Calculated properties

[PET-OMAD-S (machine-learned potential)] TiNbN2 in I41/amd: volume = 10 Å³/atom
[DFT (PBE)] FeTi2S4 in C2/m: volume = 15 Å³/atom
[optB86b-vdW] lanthanum oxyiodide in P4/nmm, nanosheet, N = 2 layers: computed band gap = 3.3 eV; vs experimental value: bulk LaOI (P4/nmm): band gap 4.82 eV (powder, diffuse reflectance)
[DFT (LDA)] In3Sb in Pmm2: formation energy = 0.0 eV/atom
[DFT (PBE)] (100) YAl3N4 surface in C2/m, slab thickness = 4.9 Å: electron affinity = 3.4 eV
[DFT (PBE)] Ba2As2Se5 in P21, neutral As vacancy (site 1 of 4), 36-atom cell: mean outward shift of the defect site's first shell of neighbours = 0.307 Å, largest shift of a host atom = 1.130 Å
[PW91] Ag2AlGaTe4 in I-4: volume = 32 Å³/atom
[DFT (PBE)] (110) Nb3W surface in Fm-3m, slab thickness = 6.9 Å: mean distance to the nearest neighbour = 2.780 Å, distance between the film's outermost nuclei = 4.614 Å, shortest distance between two atoms = 2.735 Å
[PBE0@PBE] HfZrO4 in P-4m2, neutral Zr interstitial, 24-atom cell: computed widest gap near the Fermi level = 3.188 eV, computed gap between filled and empty levels = 2.160 eV
[DFT (PBEsol)] Zn2SnGeN4 in Pc (remark: doubtful: it includes the strain energy of another functional's geometry): formation energy = -0.2 eV/atom
[DFT (r2SCAN)] Zn4CdS4Se in Cm: volume = 21 Å³/atom
[revPBE] VFeCo2N in Pmmm: net magnetic moment = 0.6 μB/atom
[PET-OMAD-S (machine-learned potential)] In8SbP3As4 in R3m: bulk modulus = 55 GPa
[DFT (LDA)] YSc2N3 in P-3m1, C substituting for N (next to 3 Sc and 3 Y), 1 in 12 (remark: doubtful): density of states within about 0.4 eV of the Fermi level = 0.171 states/eV per atom
[DFT (PBEsol)] ScPtIn in P31m: density of states within about 0.4 eV of the Fermi level = 0.563 states/eV per atom
[DFT (LDA)] NbTiAl10 in P312, Sn_{Al} (site 2 of 5), 1/30 substitution: density of states within about 0.4 eV of the Fermi level = 0.581 states/eV per atom